Simulation summary

compound; symmetry; system; method; result; measured
CrAl₈; I4/mmm; -; DFT (LDA); "DOS near EF (about ±0.2 eV) 0.577 states/eV per atom; DOS spin polarization near EF -6.41 %; largest local magnetic moment (spin contribution) 1.821 μB"; -
defect chalcopyrite cobalt thiogallate; -; ++− spin pattern; DFT-HSE06; computed Eg 2.93 eV; -
Ba3SrSn2O8; Amm2; -; DFT-PBEsol; formation energy from the elements -2.49 eV atom⁻¹; -
CaMn₂P₂; I4/mmm; +1% (001) biaxial strain; DFT-PBEsol; "DOS near EF (about ±0.2 eV) 0.746 states/eV per atom; DOS spin polarization near EF -37.92 %; largest local magnetic moment (spin contribution) 0.971 μB; magnetocrystalline anisotropy per atom (positive favours an easy axis over an easy plane) 0.040 meV atom⁻¹; Ku 0.440 MJ/m³; orbital moment of the most magnetic element 0.010 μB"; CaMn2P2 (P-3m1): ordered moment = 4.2 μB (for Mn, give or take 0.5, at a low temperature, by neutron diffraction, on a single crystal)
C₅N₄; R3c; +3% (112̄0) biaxial strain; r2SCAN+D3(BJ); computed direct band gap 6.231 eV; -
CS₁₄; R3̄m; at 1.5 GPa; rev-vdW-DF2; electron effective mass 0.48 m_e; -
α-titanium; -; (112̄0) biaxial strain, ε∥ = +1%, ε⊥ = 0; DFT-PBEsol; "DOS near EF (about ±0.2 eV) 1.161 states/eV per atom; mean Fermi speed 2.514 10⁵ m/s; ΔE vs. the undeformed cell 1.945 meV atom⁻¹; average in-plane stress (tensile positive) 2.608 GPa"; -
NaFeH3; P63/mmc; spins up-up-down-down; AM05; largest local magnetic moment (spin contribution) 0.272 μB; -